Simulation summary

When TaNbO2N2 in Pc, No. 7 is calculated with r2SCANh, the calculated energy band gap is 2.85 eV. We ran r2SCANh on BaNbO2N in Pmc2_1, No. 26 and found that its calculated energy band gap is 2.79 eV. In the lab, BaNbO2N (alloy, Pm-3m) shows a band gap of 1.8 eV (optical absorption edge). When TlCuMgSe2 in I-4m2 is calculated with DFT-r2SCAN, the formation energy per atom is -0.75 eV/atom. When CaCoRu2Si2 in Cmmm is calculated with DFT-r2SCAN, the largest atomic magnetic moment is 0.98 μB, the μ_0M_s is 0.00 T, the magnitude of the spin polarization at the Fermi level is 0.0 % and the min(E_non-FM) − E_FM is -8 meV per magnetic atom.